Simulation summary

Crystal; Space group; Case; Method; Remark; Result; experimental value
TaGe; F4̄3m, no. 216; -; LAK; -; cell volume per atom 25.8 Å3/atom; -
BeCdNCl; P3m1, no. 156; -; PBEsol; -; electron band mass 0.20 m_e; -
AgCrS₂; C2/m, no. 12; (001) in-plane biaxial strain of +1.2%; AM05; -; largest atomic spin magnetic moment 2.525 Bohr magnetons; AgCrS2 (R3m): ordered moment = 2.66 μB (for Cr, at 1.5 K, by neutron diffraction, on a powder)
Ti₂PbSnO₆; R3̄, no. 148; -; PBE; doubtful; electron band mass 2.23 m_e; -
ordered Na₀.₅Li₀.₅Te; P6₃/mmc, no. 194; (0001) in-plane biaxial strain of +1.5%; PBE; -; calculated energy band gap 0.00 eV; -
CoPtNi₂Si₄; Pm, no. 6; -; PET-OMat-S (machine-learned potential); -; cell volume per atom 12.9 Å3/atom; -
AgPb₄O₄Cl; -; nanosheet, both in-plane lattice constants changed by +1%; r²SCAN+rVV10; -; E_vac − E_CBM 2.76 eV; -
rhombohedral MoB₂; -; -; rVV10; doubtful: it includes the strain energy of another functional's geometry; energy relative to the P63/mmc phase -4.75 meV atom⁻¹; -